In the lab, GaMnCo2 (Fm-3m) shows a highest zone-centre phonon of 260 cm⁻¹ (film, room-temperature infrared reflectance and transmittance). When Heusler GaMnCo2 (Fm-3m) (under uniaxial strain of +1.5% in the [111] direction) is calculated with r²SCAN (remark: without LO-TO splitting), the highest zone-center phonon frequency is 278 cm-1.